Computed values

We ran a learned potential, Reuss's bound at 300 K, on a structure that the potential relaxed and DFT didn't on Sc2ZrS5 (C2/m) and found that its Reuss bulk modulus at 300 K by a learned potential is 45.2 GPa.
When AgAsTeO6 (P-31c) is calculated with DFT-HSE06, the theoretical band gap is 2.11 eV.
We ran r2SCAN+U on BiVWO6 (No. 33) and found that its largest atomic moment is 1.49 μB, its magnetisation is 0.21 T and its lead of parallel spins over the best other order is 3 meV per magnetic atom.
When BaLa4Si3O13 (No. 173) (temperature: 300) is calculated with DFT-HSE06, the lattice thermal conductivity in its best direction at 300 K by the Boltzmann equation in HSE06 is 1.39 W/(m K), the mean lattice thermal conductivity with one isotope of each element at 300 K by the Boltzmann equation in HSE06 is 1.40 W/(m K), the share of the heat-carrying phonons' scattering that is by four-phonon collisions at 300 K by the Boltzmann equation in HSE06 is 21.0 %, the free path beyond which half of the heat is carried at 300 K by the Boltzmann equation in HSE06 is 18.5 nm, the lattice thermal conductivity along a at 300 K by the Boltzmann equation in HSE06 is 1.39 W/(m K) and the lattice thermal conductivity along b at 300 K by the Boltzmann equation in HSE06 is 1.39 W/(m K).
We ran DFT-r2SCAN on Rh2Ga9 (No. 87) and found that its net moment is 0.00 μB per atom.
We ran DFT-PBEsol on ScHf2TiN4 (No. 65) and found that its energy of formation is -1.97 eV per atom.
We ran r2SCAN+rVV10 on BiInS (No. 12) and found that its highest vibration at Γ, without the longitudinal shift is 266 cm⁻¹, its share of the strongest infrared line in the strength of all is 43 %, its strength of the strongest infrared line is 413 km/mol per formula unit and its strength per volume of all the infrared lines is 10.73 km/mol per Å³.
We ran DFT-HSE06 on Ag2Cr3Hf4Si3O24 (No. 1) and found that its theoretical band gap is 1.72 eV.
When Be2PdSe2S (No. 115) is calculated with DFT-HSE06, the theoretical least direct gap is 1.68 eV and the theoretical band gap with spin-orbit coupling is 1.34 eV.
When U2Mo2C3 (No. 12) (wavelength: 633, thickness: 10) is calculated with PBEsol, for the best-conducting or the mean polarisation (remark: above a zero of ε1 at 1.28 eV that is too damped to count), the energy of the lowest plasmon for the best-conducting or the mean polarisation is 17.41 eV.
We ran DFT-r2SCAN on Si13C12N (No. 146) and found that its contrast of the reflectance between polarisations at 633 nm is 0 points, its mean ε2 of the transitions between bands from 800 to 2500 nm is 1.1, its mean absorption of a small sphere in water from 700 to 1350 nm is 21.1 μm² per μm³ and its mean absorption of a small sphere in water from 400 to 700 nm is 0.8 μm² per μm³.
When Ti2Fe4GaAs (No. 123) (temperature: 300) is calculated with DFT-r2SCAN, the lattice thermal conductivity along c at 300 K by the Boltzmann equation in r2SCAN is 31.83 W/(m K).
We ran r2SCAN+rVV10 on CsKSb (Pnma) and found that its shear modulus is 8 GPa and its Young's modulus is 21 GPa.
We ran r2SCAN+rVV10 on Pb2P3O10 (No. 8) and found that its density is 5.69 g/cm³, its energy above competing phases is 58 meV/atom, its cohesive energy is 5.10 eV/atom and its states at Fermi level is 0.31 per eV per atom.
When NaY3Se4 (No. 166) is calculated with DFT-r2SCAN, the net moment is 0.00 μB per atom.
When IrSi3As3 (No. 8) is calculated with DFT-r2SCAN, the density is 6.41 g/cm³, the energy above competing phases is -21 meV/atom and the cohesive energy is 4.60 eV/atom.
We ran DFT-PBEsol on HfZnGa2 (No. 139) and found that its volume is 16.2 Å³ per atom.
We ran DFT-r2SCAN on a (10-14)-oriented surface of Li12Ca2La2Te3 (No. 166) and found that its surface energy is 0.49 J/m².
When Pd6ThO8 (No. 225) (gap: HSE06, wavelength: 248, period: 100, width: 30, height: 150) is calculated with r2SCAN with the gap of HSE06, with independent particles, the film's refractive index n at 248 nm is 1.80 and the film's extinction coefficient k at 248 nm is 1.41.
When Be12AlB6 (No. 12) is calculated with DFT-r2SCAN, the least plasma energy over polarisations is 5.73 eV, the ratio of the second-greatest to the greatest of the three principal plasma energies is 1, the share of sunlight that a flat surface absorbs is 30 %, the transmittance of daylight through a film 10 nm thick is 81 %, the plasmonic quality −ε1/ε2 at 633 nm is 3.60 and the reflectance at 633 nm is 85 %.
We ran DFT-HSE06 on TeSe4 (No. 9) and found that its theoretical band gap is 1.26 eV. Measurements on Te0.2Se0.8 (alloy, P3121) find a band gap of 1.53 eV (film, transmittance and reflectance).
We ran DFT-HSE06 on Tl4BaS7 (No. 31) and found that its theoretical least direct gap is 1.69 eV.
We ran DFT-r2SCAN on CuPN2 (I-4m2) and found that its density is 4.81 g/cm³, its energy above competing phases is 136 meV/atom and its cohesive energy is 4.36 eV/atom.
When InZr4N3 (No. 194) is calculated with DFT-r2SCAN, the net moment is 0.00 μB per atom.
When (C2H6)(CH4)(HCl)2(PCl2F) (P-1) is calculated with r2SCAN+rVV10, the volume is 13.6 Å³ per atom.
When MgHf3C2N2 (No. 166) is calculated with DFT-r2SCAN, the net moment is 0.00 μB per atom.
We ran r2SCAN, with independent particles on NbCuSi (No. 62) and found that its film's extinction coefficient k at 193 nm is 2.46, its film's refractive index n at 193 nm is 2.04 and its thickness for an optical density of 3 at 193 nm is 43 nm.
When FeNi8 (I4/mmm) (j: 0.2, double counting: fixed, bands: r2scan, kelvin: 600) is calculated with r2SCAN+DMFT at 600 K with J = 0.2 eV and a fixed double counting, paramagnetic, with an assumed rate for phonons (remark: with mostly assumed scattering), the paramagnet's resistivity at 600 K by DMFT is 38 μΩ cm.
When M'-type YTaO4 is calculated with DFT-r2SCAN, the density is 7.53 g/cm³, the energy above competing phases is -67 meV/atom and the cohesive energy is 7.47 eV/atom. Experiment gives YTaO4 (M' monoclinic, P2/c) a density of 7.55 g/cm³ (lightly doped phosphor).
We ran r2SCAN+rVV10 on Li2CaSi4S4 (No. 164) and found that its shear modulus is 34 GPa and its Young's modulus is 85 GPa.
We ran MPB, on r2SCAN with the gap of HSE06 on ZnBeTe2 (No. 29) and found that its least pitch of two waveguides at 633 nm is 599 nm.
When Na16In4GeTe12 (No. 197) is calculated with DFT-HSE06 (remark: without LO-TO splitting), the top optical phonon is 232 cm⁻¹.